Calculated properties

revTPSS gives monoclinic V2Al3 in C2/m (+2% uniaxial deformation along [001], cell otherwise fixed) a calculated energy gap of 0.00 eV.
TASK gives chalcopyrite AgAlSe2 (-2% [100] uniaxial strain) a calculated energy gap of 2.78 eV. When unstrained AgAlSe2 (I-42d) is measured, the band gap is 2.55 eV.
rev-vdW-DF2 gives BeHg3S4 in P-43m a calculated energy gap of 0.34 eV.
LDA+SOC predicts that BeZnSe2 in P-4m2 (+1% uniaxial strain along [001]) has a calculated energy gap of 2.00 eV.
TASK gives tetragonal LaFe2Ge2 in I4/mmm (+1.6% [100] uniaxial strain) a calculated energy gap of 0.00 eV. In experiments on unstrained LaFe2Ge2 (I4/mmm), the band gap is 0 eV (a metal, no gap).
mBJ predicts that monoclinic GaAl3As4 in Pm has a calculated energy gap of 1.93 eV. In experiments on Ga0.25Al0.75As (alloy, F-43m), the band gap is 2.0 eV (300 K, indirect, Schottky barrier photoresponse).
HSE06+D3(BJ) predicts that trigonal SnInPSe in P3m1 (in the SnInAsSe lattice) has a calculated energy gap of 0.41 eV.
DFT (PBEsol) gives tetragonal Cs3TlCl4 in I4/mmm a calculated energy gap of 3.87 eV.
HSE12s gives tetragonal BaPtSnSi2 in I4mm a calculated energy gap of 0.00 eV.
r²SCAN0 predicts that alpha-CuInSe2 (-1.6% [110] uniaxial strain) has a calculated energy gap of 1.57 eV. Measurements on unstrained CuInSe2 (chalcopyrite, I-42d) find a band gap of 1.02 eV (300 K).
r2SCAN meta-GGA gives hexagonal LiCaAs in P-6m2 a calculated energy gap of 0.65 eV.
HSE06 hybrid DFT gives monoclinic Cs5K3S2Se2 in Cm a calculated energy gap of 2.78 eV.
HSE06 hybrid DFT gives monoclinic CsKSn2O3 in C2 a calculated energy gap of 2.13 eV.
r²SCAN+rVV10 predicts that monoclinic SbGaTe3 in P21/m has a calculated energy gap of 0.43 eV.
r2SCAN meta-GGA predicts that tetragonal ZnGa2SnN4 in I-4 has a calculated energy gap of 1.13 eV.
M05-2X gives cubic CaAgAs in F-43m a calculated energy gap of 2.77 eV.